[r2SCAN meta-GGA] orthorhombic CN3Ti2W2 in No. 25: crystallographic density D_x = 10.61 g/cm3, mean nearest-neighbour (NN) spacing = 2.151 angstrom, lattice parameter along the a axis = 2.784 angstrom, b-axis length = 2.892 angstrom, unit cell dimension c = 10.06 angstrom, average distance from the Ti site to its 6 nearest neighbors = 2.193 angstrom
[PET-OMAD-S (machine-learned potential)] trigonal Be3Cd3S5Se in No. 156 (remark: without LO-TO splitting): ω_max(Γ) = 603 cm^-1
[HSE06 hybrid DFT] rhombohedral Hg3Se7Zn4 in No. 146: mean atomic volume = 25.6 Å³/atom
[SCAN] TaWV2Ge2 in P4mm: mean atomic volume = 14.6 Å³/atom
[DFT (PBEsol)] trigonal C2SiTi in No. 156, -3% uniaxial strain along [0001]: strain energy per atom = 3.405 meV per atom, σ_uniaxial (tensile > 0) = -2.815 GPa
[r2SCAN meta-GGA] A15 Nb3Si in Pm-3n: heat of formation = -0.41 eV per atom
[r2SCAN meta-GGA] rhombohedral AsGePZn in No. 160, at 1 GPa: relative volume change = -1.375 %
[rSCAN] rhombohedral Cd2Fe3Si in No. 166: electronic density of states near the Fermi level (within about 0.2 eV) = 0.574 states/eV per atom, spin polarization near the Fermi level = -43.50 %, largest single-site spin moment (m_max) = 2.611 μB
[DFT (PBEsol)] Ta5Cu in P4/mmm: electronic density of states near the Fermi level (within about 0.2 eV) = 1.020 states/eV per atom, direction-averaged Drude plasma frequency = 5.800 eV, basal-plane Drude plasma energy ħω_p = 6.497 eV, ω_p ∥ c = 4.062 eV, direction-averaged resistivity scaling figure of merit (ρ_0λ) = 7.145 10⁻¹⁶ Ω m², basal-plane ρλ = 5.754 10⁻¹⁶ Ω m²
[DFT (PBEsol)] tetragonal Pt8Sc in No. 139 (remark: without LO-TO splitting): ω_max(Γ) = 265 cm^-1
[HSE06 hybrid DFT] orthorhombic AlBN2 in No. 31: computed smallest valence-to-conduction band gap at the same k-point = 6.039 eV
[DFT (PBEsol)] tetragonal AgInTe2 in No. 122 (remark: doubtful): κ_L along the c axis at 300 K = 3.030 W m⁻¹ K⁻¹ [observed: thermal conductivity = 0.015 W/(cm K), or 1.5 W/(m K) (chalcopyrite)]
[HSE06 hybrid DFT] BaCaZn2Sn2 in P-3m1: electronic density of states near the Fermi level (within about 0.2 eV) = 0.104 states/eV per atom, G_VRH = 31.35 GPa, Hill-averaged Young's modulus = 74.39 GPa, C11 = 108.8 GPa, C12 = 24.18 GPa, C13 = 21.55 GPa
[SevenNet-0 (machine-learned potential)] cubic Ru4VZr3 in No. 229: heat of formation = -0.47 eV per atom
[r2SCAN meta-GGA] Ni2AuCu3 in P4/mmm: softest optical mode frequency at q = 0 (negative if unstable) = 95.90 cm^-1
[MGGAC] KAg3Se2 in P-3m1: directional harmonic mean hole mass ⟨1/m_h*⟩⁻¹ = 0.605 m_0
[DFT (PBEsol)] tetragonal AuPdSi2Sr in No. 119, +2.4% uniaxial strain along [110], other dimensions held (remark: without LO-TO splitting): ω_max(Γ) = 335 cm^-1
[HSE06 hybrid DFT] hexagonal C2PSTi4 in No. 187: electronic density of states near the Fermi level (within about 0.2 eV) = 0.322 states/eV per atom
[SOGGA11] GeSiC2 in R3m, +0.5% uniaxial strain along [0001]: strain energy per atom = 0.374 meV per atom, σ_uniaxial (tensile > 0) = 2.201 GPa
[DFT (PBEsol)] hexagonal PtSi2Y3Zn3 in No. 189 (remark: without LO-TO splitting): ω_max(Γ) = 314 cm^-1
[r2SCAN meta-GGA] CuAl2-type NiZr2: mean atomic volume = 18.3 Å³/atom [observed: volume = 18.47 Å³/atom (diffraction)]
[PET-OMat-S (machine-learned potential)] orthorhombic Nb4Ni in No. 69: softest optical mode frequency at q = 0 (negative if unstable) = 70.96 cm^-1
[r2SCAN meta-GGA] triclinic AlCdGaSSe2Te in No. 1 (remark: doubtful): directional harmonic mean hole mass ⟨1/m_h*⟩⁻¹ = 0.763 m_0
[DFT (PBEsol)] monoclinic Si in No. 12, +4.5% biaxial strain in the (001) plane: mean atomic volume = 22.0 Å³/atom [observed: unstrained Si (Fd-3m): volume = 20.02 Å³/atom (diffraction)]